Calculated properties

formula & symmetry & case & theory & remark & result & expt. \\
\hline
AlN & Fm$\bar{3}$m & - & DFT-LDA & - & formation enthalpy -1.68 eV atom⁻¹ & AlN (P63mc): formation enthalpy -318 kJ/mol (298.15 K) \\
LaVO3 & Pnma & spins alternating (110) planes & DFT (PBE) & doubtful & density of electronic states g(E) within roughly 0.4 eV on either side of the Fermi level 0.613 states/eV per atom & - \\
GeBi$_{4}$Te$_{7}$ & P$\bar{3}$m1 & - & GFN1-xTB (tight binding) & - & lowest q = 0 optical phonon frequency ν$_{opt}$ (minus sign if imaginary) -152.4 1/cm & - \\
In5P3Bi2 & I-4m2 & - & r2SCAN meta-GGA & - & volume 30.4 A^3/atom & - \\
Mg$_{2}$SbTe$_{2}$ & P6$_{3}$/mmc & - & PBE+D3(BJ) & doubtful & density of electronic states g(E) within roughly 0.2 eV on either side of the Fermi level 0.825 states/eV per atom & - \\
Pb$_{2}$LaNbO$_{6}$ & Fm$\bar{3}$m & - & HSE06@PBE & - & calculated band-gap energy 2.85 eV & - \\
GaP & R$\bar{3}$m & - & HSE06@PBE & - & calculated band-gap energy 1.43 eV & GaP (phase not stated): band gap 2.26 eV (indirect, approximate) \\
W$_{4}$Cr$_{3}$ & C2/m & - & MACE-MPA-0 (machine-learned potential) & - & volume 14.4 A^3/atom & - \\
Ga6InAlSb8 & F-43m & at 2 GPa & DFT (PBE) & - & volume 29.6 A^3/atom & - \\
CoCu$_{3}$ & Pmmm & - & EAM (force field) & - & isotropic shear modulus μ (Hill approximation) 55.34 GPa; VRH-averaged elastic modulus E 145.5 GPa; Poisson's ratio (Voigt–Reuss–Hill average) 0.314; longitudinal acoustic velocity (polycrystalline average) 4.794 km s⁻¹; aggregate shear-wave velocity V$_{S}$ 2.495 km s⁻¹; Debye characteristic temperature from elastic data 366.6 K & - \\
Mn$_{3}$AlC & Pm$\bar{3}$m & 2.5 GPa & DFT (PBEsol) & - & density of electronic states g(E) within roughly 0.2 eV on either side of the Fermi level 0.743 states/eV per atom; spin polarization near E$_{F}$ -40.41 %; largest local spin magnetic moment μ$_{spin}$ 1.238 μ_B & Mn3AlC (perovskite type, Pm-3m) at ambient pressure: ordered moment 1.25 μB (for Mn) \\
TaGa3 & I4/mmm & - & DFT (PBEsol) & - & volume 15.4 A^3/atom & volume 16.05 Å³/atom (diffraction) \\